Simulation summary

hexagonal Al$_{3}$V$_{3}$N$_{8}$ (space group P$\bar{6}$, No. 174) | PET-OMat-S (machine-learned potential) | formation enthalpy: -0.9 eV per atom
In2SeS, sheet, -2% biaxial strain in its plane | PBEsol (remark: doubtful) | ionization potential (IP): 6.4 eV
WMoAl10 (space group P312), at 16 GPa | PBE | volumetric change: -9.913 %
zinc-blende SiGe (space group F-43m), -1.5% biaxial strain in the (001) plane | PBEsol | ρ: 3.972 g/cc | ⟨d$_{NN}$⟩: 2.392 Å | shortest bond length from Ge to its first coordination sphere: 2.392 Å | maximum first-shell bond length around germanium: 2.392 Å | relative change in the (001) interplanar spacing: 1.158 %
trigonal ordered MgS$_{0.25}$Se$_{0.25}$Te$_{0.5}$ (space group P3m1, No. 156) | LDA | average volume per atom: 28 Å³ per atom
hexagonal BaHCl (space group P6$_{3}$/mmc, No. 194) | PBE | average volume per atom: 25 Å³ per atom [measured: BaHCl (P4/nmm): volume 23.29 Å³/atom (diffraction)]
cubic TiNbCo$_{4}$ (space group F$\bar{4}$3m, No. 216), (111)-plane biaxial strain: +3.6% | PBEsol | N(E) within ~0.2 eV of E$_{F}$: 1.502 states/eV per atom | spin polarisation near the Fermi level: -19.87 % | largest single-site spin moment (m$_{max}$): 0.785 μB | half-trace of the in-plane stress tensor (compression negative): 13.60 GPa
orthorhombic CsSnClI$_{2}$ (space group Pmmm, No. 47), -1.5% uniaxial deformation along [010], cell otherwise fixed | HSE06 | theoretical E$_{gap}$: 2.3 eV
cubic SrTaO$_{3}$ (space group Pm$\bar{3}$m, No. 221), fixed BaTaO$_{3}$ cell | MACE-MPA-0 (machine-learned potential) (remark: without LO-TO splitting) | maximum zone-center phonon frequency (no LO-TO splitting): 475 1/cm
MnTe (space group Fm-3m), +0.5% biaxial strain in the (111) plane | SevenNet-0 (machine-learned potential) (remark: not the ground state) | E$_{strain}$: 0.229 meV/atom | half-trace of the in-plane stress tensor (compression negative): 0.312 GPa
MnFe6Co (space group I4/mmm) | PBEsol (remark: doubtful: it includes the strain energy of another functional's geometry) | configurational energy relative to the ordered P4/mmm structure containing 0% unlike pairs: 11.84 meV/atom
tetragonal ordered HgS$_{0.5}$Te$_{0.5}$ (space group P4/nmm, No. 129), under 3 GPa | PW91 | theoretical E$_{gap}$: 0.0 eV
wurtzite GaAs (space group P6$_{3}$mc, No. 186), (0001)-plane biaxial strain: +1.5% | MS2 | E$_{strain}$: 5.476 meV/atom | half-trace of the in-plane stress tensor (compression negative): 2.460 GPa
hexagonal LuNbSe$_{4}$ (space group P$\bar{6}$m2, No. 187) | LDA | formation enthalpy: -0.9 eV per atom
FeI$_{2}$, ultrathin sheet, biaxial in-plane strain ε = +2% | MACE-MPA-0 (machine-learned potential) (remark: not the ground state) | E$_{strain}$: 4.531 meV/atom | mean in-plane 2D stress (positive = tensile): 0.739 N/m
cubic TlPbI$_{3}$ (space group Pm$\bar{3}$m, No. 221), under 2 GPa | rVV10 | m$_{h}$* (harmonic average over directions): 0.086 m0
trigonal ScCoTeSe (space group P3m1, No. 156) | LDA | average volume per atom: 18 Å³ per atom
GeBiSbS$_{4}$, ultrathin sheet | r2SCAN (remark: doubtful) | ionization potential (IP): 6.2 eV
LuFeB3C (space group Pbam) | PBE | average volume per atom: 9 Å³ per atom
rhombohedral YInN$_{2}$ (space group R$\bar{3}$m, No. 166) | PBEsol | average volume per atom: 13 Å³ per atom
B2 ScRu (space group Pm$\bar{3}$m, No. 221), uniaxial strain ε = +3% along [110] | PW91 | theoretical E$_{gap}$: 0.0 eV
Ba4Zr3SnO12 (space group P4/mmm), -1% biaxial strain in the (001) plane | PBEsol (remark: without LO-TO splitting) | maximum zone-center phonon frequency (no LO-TO splitting): 705 1/cm
monoclinic MgGeO$_{3}$ (space group C2/m, No. 12), (001)-plane biaxial strain: +1.5% | SevenNet-l3i5 (machine-learned potential) | average volume per atom: 11 Å³ per atom [measured: unstrained MgGeO3 (C2/c): volume 10.88 Å³/atom (293 K, diffraction)]
InAlO3 (space group P63/mmc), at 3 GPa | PET-OMAD-S+D3(BJ) (machine-learned potential) | lowest zone-center optical phonon frequency (negative if imaginary): 93.49 1/cm